Computed values

compound & symmetry & case & method & remark & result & experiment \\
\hline
ZrAl$_2$BaO$_6$ & R32 & - & GGA-PBE & - & hole conductivity effective mass (directional harmonic mean) 1.064 m₀ & - \\
Zn$_2$Pb$_2$SSe$_3$ & Pm & - & SevenNet-l3i5 (machine-learned potential) & - & mean atomic volume 27.3 A^3/atom & - \\
Ti$_2$SrBaO$_6$ & Fm-3m & - & PET-OMat-S+D3(BJ) (machine-learned potential) & - & mean atomic volume 12.5 A^3/atom & - \\
SnHfCs$_4$Cl$_{12}$ & R-3m & - & LDA & doubtful & hole conductivity effective mass (directional harmonic mean) 1.335 m₀ & - \\
BaMg2Pb2 & P4/nmm & -0.75% biaxial strain in the (001) plane & AM05 & - & theoretical band-gap energy 0.00 eV & - \\
thortveitite-type In$_2$Ge$_2$O$_7$ & - & uniaxial strain ε = -1% along [001] & GGA-PBE & - & theoretical direct gap E$_g$,dir 1.992 eV & unstrained In2Ge2O7 (C2/m): band gap 4.43 eV \\
GaZn$_3$Ni$_3$Sb & Amm2 & +2.4% (001) biaxial strain & WC & - & N(E) within ~0.2 eV of E$_F$ 0.402 states/eV per atom & - \\
YSc2GaN4 & I4/mmm & - & GGA-PBEsol & without LO-TO splitting & maximum zone-center phonon frequency (no LO-TO splitting) 520 cm-1 & - \\
SbI$_3$Cl$_8$ & P-1 & uniaxial strain ε = +1% along [100] & PBE+D3(BJ) & - & first-shell I bond distance (max.) 2.919 angstrom & - \\
delafossite InCuO$_2$ & - & -1% (0001) biaxial strain & GGA-PBE & - & energy relative to the unstrained structure 2.160 meV/atom & - \\
PdReAs & P-62m & - & MACE-MPA-0 (machine-learned potential) & doubtful: it relaxed to a cell whose proportions differ from the given one's by over 8% & wavenumber of the lowest-lying optical phonon at the Brillouin zone centre (negative if imaginary) 28.60 cm-1 & - \\
NiTi & Pmma & at 9 GPa & PET-OMAD-S (machine-learned potential) & - & mean atomic volume 12.3 A^3/atom & NiTi (P21/m) at ambient pressure: volume 13.73 Å³/atom (diffraction) \\
Ge3N4 & P31c & - & HSE06@PBE & - & theoretical band-gap energy 3.36 eV & - \\
PbSiC$_2$ & P-4m2 & - & r²SCAN & - & enthalpy of formation 0.66 eV atom⁻¹ & - \\
NbTaO$_5$ & Pmm2 & - & LDA & - & theoretical band-gap energy 1.77 eV & - \\
FeNi$_3$ & R-3m & - & GGA-PBE & - & mean atomic volume 11.1 A^3/atom & FeNi3 (Pm-3m): volume 11.14 Å³/atom (diffraction) \\
Al$_2$YLuO$_6$ & Imm2 & - & GGA-PBEsol & - & theoretical band-gap energy 4.49 eV & - \\
SiGa & Pm-3m & - & GGA-PBE & doubtful: it includes the strain energy of another functional's geometry & energy per atom referenced to the I-4m2 structure 120.2 meV/atom & - \\
Ca$_3$GeSe$_4$ & Pm-3m & - & PET-MAD-S 1.6 (machine-learned potential) & - & longitudinal sound speed in the polycrystalline material 4.819 km/s; transverse acoustic velocity v$_T$ in polycrystalline form 2.844 km/s; elastic Debye temperature θ$_D$ 318.6 K & - \\
ordered In$_{0.5}$Ga$_{0.5}$S & - & nanosheet, in the InGaSe$_2$ lattice & HSEsol & - & theoretical band-gap energy 1.84 eV & - \\
ZnSiO3 & R32 & - & rigid-ion Morse (force field) & - & mean atomic volume 9.0 A^3/atom & ZnSiO3 (C2/c): volume 11.05 Å³/atom (diffraction) \\
SnSiTe & P4/nmm & - & r²SCAN+rVV10 & - & length of lattice vector a 3.733 angstrom; length of lattice vector c 10.77 angstrom; crystallographic density D$_x$ 6.072 g/cm3; average nearest-neighbor distance ⟨d$_{NN}$⟩ 2.891 angstrom; shortest Te–neighbor distance in the first coordination shell 3.016 angstrom; first-shell Te bond distance (max.) 3.016 angstrom & - \\
InSbOF5 & C2/m & +4.5% shear strain between [001] and [010] & GGA-PBEsol & - & energy relative to the unstrained structure 1.125 meV/atom; shear stress component 0.516 GPa & - \\
BaSrO2 & R-3m & +1.5% shear strain between [0001] and [11-20] & LDA & - & wavenumber of the lowest-lying optical phonon at the Brillouin zone centre (negative if imaginary) 80.27 cm-1 & - \\